Calculated properties

We ran PBE on ZnSiN2 in P3m1 and found that its unit-cell edge length a is 3.070 angstrom, its unit cell dimension c is 5.266 angstrom, its calculated density is 4.693 g/cm³ and its average distance from each atom to its closest neighbor is 1.791 angstrom.
When BiSbSe2Te in R3m ((0001) in-plane biaxial strain of +1.2%) is calculated with PBE+D3(BJ), the unit-cell edge length a is 4.221 angstrom, the unit cell dimension c is 28.37 angstrom, the calculated density is 7.011 g/cm³, the average distance from each atom to its closest neighbor is 2.918 angstrom, the shortest Sb nearest-neighbour distance is 2.836 angstrom and the d_max from Sb to its first coordination shell is 3.149 angstrom. Experiment gives unstrained BiSbSe2Te (R3m) a = 4.16, c = 29.41 Å (powder XRD of crushed crystals).